Calculated properties

formula; symmetry; experiment; functional; cell volume per atom [Å³ per atom]
HNO3; Cm; -; r²SCAN+rVV10; 10.3
SrLaC4; I4_1/amd; -; DFT-r2SCAN; 17.8
Ca3Al2Sb4; Pnnm; -; DFT-HSE06; 29.3
V4N3; I4/mmm; -; DFT-r2SCAN; 9.5
SrCa(O2)2; C2; -; r²SCAN+rVV10; 13.3
Ag2In2Mo9S11; C2/c; -; DFT-HSE06; 19.8
ZrN2; I4/mcm; -; DFT-r2SCAN; 10.0
Pb8S11; C2; -; optB86b-vdW; 26.0
Li7MgCu4Ge3Si; R3m; -; r²SCAN+rVV10; 13.0
magnesium tin nitride; Cmmm; -; DFT-HSE06; 14.4
CaZnSiH; P4/nmm; -; DFT-r2SCAN; 15.8
W3MoC3; P63mc; -; DFT-r2SCAN; 11.3
TiPt5Hg2; P4/mmm; -; DFT-r2SCAN; 16.4
HoIn; Pm-3m; volume 26.88 Å³/atom (diffraction); DFT-r2SCAN; 25.7
K4RuSn4; P4/mcc; -; DFT-r2SCAN; 36.0
Hf3S4; Cmmm; -; DFT-r2SCAN; 18.9
BaSrB4C4; I422; -; DFT-r2SCAN; 12.7
WRu3; P-6m2; -; DFT-r2SCAN; 14.1
YTh2N; P6_3/mmc; -; DFT-r2SCAN; 26.6
Bi2Sb2Te3; R-3m; -; r²SCAN+D4; 33.9
GaSe2; Pnnm; -; vdW-DF-cx; 24.9
LiSb3Te2; P-3m1; -; DFT-PBEsol; 27.8
RbSbTeSe; P1; -; r²SCAN+rVV10; 37.0
Al3Ti2SbSiO13; P3; -; DFT-r2SCAN; 11.3